NiAs-type FeS: calculated and measured properties

### Formation energy
| source | value | notes |
|---|---|---|
| experiment | -95.3 kJ/mol, or -0.494 eV/atom | formation enthalpy, NiAs type, 298 K |
| experiment | -22.72 kcal/mol, or -0.4926 eV/atom | formation enthalpy, NiAs type, 298 K |
| r²SCAN+rVV10 | -0.452 eV/atom | calculated |
| r2SCAN | -0.433 eV/atom | calculated |

### Volume
| source | value | notes |
|---|---|---|
| experiment | 14.81 Å³/atom | diffraction |
| experiment | 14.47 Å³/atom | diffraction |
| r²SCAN+rVV10 | 14.45 Å³/atom | calculated |
| r2SCAN | 15 Å³/atom | calculated |

### Bulk modulus
| source | value | notes |
|---|---|---|
| experiment | 54.3 GPa | FeS V (HPP), 1000 K, high-pressure phase, EOS fit extrapolated to 0.1 MPa, K' fixed at 4, X-ray diffraction compression |
| r²SCAN+rVV10 | 104 GPa | calculated |